DFT results

According to PBEsol, monoclinic CaLa₂HfO₆ (#14) has a CBM effective mass of 1.93 m_e.

According to PBE, cubic elemental iron (Fe) (#225) (remark: doubtful) has an average volume per atom of 10 A^3/atom. Experiment gives it a volume of 11.58 Å³/atom (diffraction).

According to LDA, trigonal GaAlAsSb (#156) (+2.4% [11̄00] uniaxial strain) has a calculated band gap of 0.0 eV.

At the PBEsol level, trigonal Ti₃Se₄Te₂ (#164) (in the Hf₃Se₄Te₂ lattice) shows a calculated band gap of 0.0 eV.